crystal & space group & case & theory & remark & result & measured \\
\hline
P & - & Sb substituting for P in a sheet, 5.56% Sb & revTPSS & doubtful & ionization energy 6.19 eV & - \\
GeSi2O6 & C2 & - & PBEsol & - & lattice constant a 8.666 Å; lattice constant b 4.923 Å; lattice constant c 5.511 Å & - \\
monoclinic Sn6Ge8Si5C & Pm & - & PBEsol & - & density 4.982 g/cm³; mean distance to the nearest neighbour 2.427 Å; lattice constant a 7.071 Å; lattice constant b 4.079 Å; lattice constant c 16.87 Å; β of the conventional cell 98.04 ° & - \\
sulvanite (Cu3VS4) & - & Sn substitutional on vanadium, 1 of 4 replaced & PBE & - & lattice constant a 5.492 Å; mean distance from the doped site to its 4 nearest neighbours 2.419 Å; change in volume per atom 3.145 % & - \\
C & Fd-3m & (111) surface, 14.4 Å film, hydrogen-capped & PBE0@PBE & - & computed smallest direct gap 3.934 eV & bulk C (diamond, Fd-3m): smallest direct gap 7.3 eV \\
cubic Hf4Co7Ge6 & Im-3m & - & PBE & - & density of states within about 0.4 eV of the Fermi level 0.481 states/eV per atom & - \\
(100)-oriented tetragonal TiVO4 surface & P-421m & 6.8 Å thick film & PBEsol & - & largest spin moment on one atom 1.143 μB & - \\
SiGe5N8 & Pm & neutral N vacancy (site 4 of 8), 28-atom cell & PBE+D3(BJ) & doubtful: the moment doesn't fit the electron count, so bands are partly filled on this k-mesh & net spin moment of the cell 0.628 μB; largest spin moment on one atom 0.154 μB & - \\
(100)-oriented orthorhombic TiMo3N2 surface & Imm2 & 8.5 Å thick film & PBE & - & density of states within about 0.2 eV of the Fermi level 0.793 states/eV per atom & - \\
β-InSe & P63/mmc & sheet, 1 layer & r²SCANh+D4 & - & computed smallest direct gap 2.681 eV & bulk InSe (P63/mmc): band gap 1.34 eV (single crystal, 17 K, optical absorption edge) \\
(010)-oriented monoclinic AlBN2 surface & Cm & 6.7 Å thick film & PBE & - & ionization energy 4.97 eV & - \\
monoclinic CdBiO2Cl & P21/m & sheet, 2-layer-thick film & PBE0@PBE & - & electron affinity 3.50 eV & - \\
(11-20)-oriented trigonal Hf2Zr2CN3 surface & P-3m1 & 4.7 Å thick film & PBEsol & - & surface energy 3.03 J/m2 & - \\
orthorhombic TaNbN2 & Pmc21 & - & PET-OMat-S (machine-learned potential) & - & volume 13.2 Å³/atom & - \\
SnGe2STe2 & Cm & (010) surface, 8.4 Å film & PBE & - & mean distance to the nearest neighbour 2.662 Å; distance between the film's outermost nuclei 6.590 Å; shortest distance between two atoms 2.374 Å & - \\
tetragonal TiNiSi4 & P4/mmm & - & MACE-MPA-0 (machine-learned potential) & - & energy of formation -0.31 eV/atom & - \\
NiAg & R-3m & (10-10) surface, 4.7 Å film & LDA & - & density of states within about 0.2 eV of the Fermi level 1.427 states/eV per atom & - \\
(10-10)-oriented trigonal CoPd surface & P-3m1 & 9.1 Å thick film & vdW-DF2 & - & work function 5.04 eV & - \\
Al3InP4 & P-43m & - & LDA & doubtful: it includes the strain energy of another functional's geometry & energy of mixing from InP and AlP in the F-43m structure 7.738 meV/atom & - \\
YSc7N8 & C2/m & - & PBEsol & - & lattice constant a 20.95 Å; lattice constant b 3.195 Å; lattice constant c 5.536 Å; β of the conventional cell 95.04 ° & - \\
rhombohedral ScGaO3 & R32 & - & PBEsol & - & volume 10.6 Å³/atom & - \\
AgSbTe2 & R-3m & neutral Li interstitial, 28-atom cell, from the pure elements & PBE & - & defect formation energy -0.64 eV & - \\
trigonal MgCdZn4O6 & P3 & - & LDA & - & mean electron mass 0.16 m_e & - \\
YSc3AlN5 & Cm & Mn substituting for Sc (site 3 of 3), 1 in 9 & r²SCAN & - & substitution energy 3.48 eV & - \\